With LDA, we obtain for the (001) surface of TiB (Pnma) (6.8 Å film) a work function φ of 3.49 eV.
With optB88-vdW, we obtain for a (101)-oriented surface of theta-CuAl₂ (3.7 Å film) a work function φ of 4.49 eV.
With HSE06, we obtain for a (11-20) film of Y2C (about 7 Å thick, with Sc for the outermost Y) (remark: doubtful: this k-mesh is coarse for a metal) a work function φ of 2.79 eV.
Calculations on the (110) surface of AuLiGa (F-43m) (19.1 Å film) with PBEsol yield a work function φ of 3.47 eV.
With PBE, we obtain for a sheet of ordered Zr₀.₅Ti₀.₅Te₁.₅Se₀.₅ a work function φ of 4.91 eV.
Calculations on a (001)-oriented surface of Cu (copper) (Fm3̄m, #225) (7.1 Å film) with LDA yield a work function φ of 4.93 eV. Measurements on it find a work function of 4.59 eV (fcc, single crystal, (001) face).
Calculations on the (100) surface of Li9Al4 (P-1) (4.3 Å film) with PBE yield a work function φ of 2.96 eV.
With r2SCAN, we obtain for a (010)-oriented surface of LaNiC₂ (lanthanum nickel carbide) (Amm2, #38) (9.1 Å film) a work function φ of 3.31 eV.
Calculations on a sheet of V2SnPtS4Se4 with PBE yield a work function φ of 5.60 eV.
Calculations on a (001) film of Pt (platinum) (about 10 Å thick, with Cu for the outermost Pt) with PBE yield a work function φ of 4.34 eV.
With PBEsol, we obtain for a (101̄0)-oriented surface of Fe₂Cr (P3̄m1, #164) (10.3 Å film) a work function φ of 4.53 eV.
With r2SCAN+D3(BJ), we obtain for a sheet of 1T-TaS2 (P-3m1) (4 layers) a work function φ of 5.12 eV. Experimentally, TaS2 (P-3m1) has a work function of 5.2 eV.